DFT results

Calculations on wurtzite ZnSe (P63mc) with HSE06@PBE yield a calculated band gap of 2.15 eV. In the lab, it shows a band gap of 2.83 eV (wurtzite, 300 K, direct).
Calculations on Li2TaNbO6 (No. 38) with HSE06@PBE yield a calculated band gap of 5.40 eV.
Calculations on WSnS4 (No. 74) with r2SCAN+D3(BJ) yield a calculated band gap of 0.00 eV.
With DFT-LDA, we obtain for a two-dimensional structure of 1T-PtSe2 (1L) a calculated band gap of 1.29 eV. Experimentally, PtSe2 (1T bilayer, P-3m1) has a band gap of 0.62 eV (few layers, film, 2 layers, scanning tunneling spectroscopy).
With HSE06@PBE, we obtain for MgZnSSe (11-20) (No. 156) (thickness t = 8.1 Å) a calculated band gap of 3.53 eV.
With DFT-LDA, we obtain for Ru2Rh (No. 15) a calculated band gap of 0.00 eV.
With HSE06 hybrid DFT, we obtain for YAl3N4 (11-20) (No. 156) (thickness t = 8.2 Å) a calculated band gap of 3.15 eV.
With DFT-LDA, we obtain for the (100) surface of orthorhombic MgGeN2 (Pna21) (13.7 Å film) a calculated band gap of 1.46 eV. Experimentally, MgGeN2 (Pna21) has a band gap of 4.28 eV (film, optical transmittance).
Calculations on Al2CTe (11-20) (No. 160) (thickness t = 11.0 Å) with DFT (PBE) yield a calculated band gap of 0.62 eV.
With PBE0@PBE, we obtain for GaAl3O6 (No. 148) a calculated band gap of 7.37 eV. Experiment gives GaAl3O6 (alloy, R-3c) a band gap of 7.88 eV (film, XPS energy-loss onset).
Calculations on Cu2InAlO4 (11-20) (No. 166) (thickness t = 4.6 Å) with RPBE+D3 yield a calculated band gap of 0.42 eV.
With HSE06@PBE, we obtain for W2S3Se (Pm) a calculated band gap of 1.32 eV.
Calculations on the (010) surface of GeZrO4 (Cmmm) (6.7 Å film) with HSE06@PBE yield a calculated band gap of 3.66 eV.
With DFT-LDA, we obtain for HfTiSi2 (Pmc21) a calculated band gap of 0.00 eV.
Calculations on Ta3Ge5Si (001) (No. 5) (thickness t = 6.8 Å) with DFT (PBE) yield a calculated band gap of 0.00 eV.
With DFT (PBEsol), we obtain for Ba2ZrPbO6 (P4/mmm) a calculated band gap of 0.51 eV.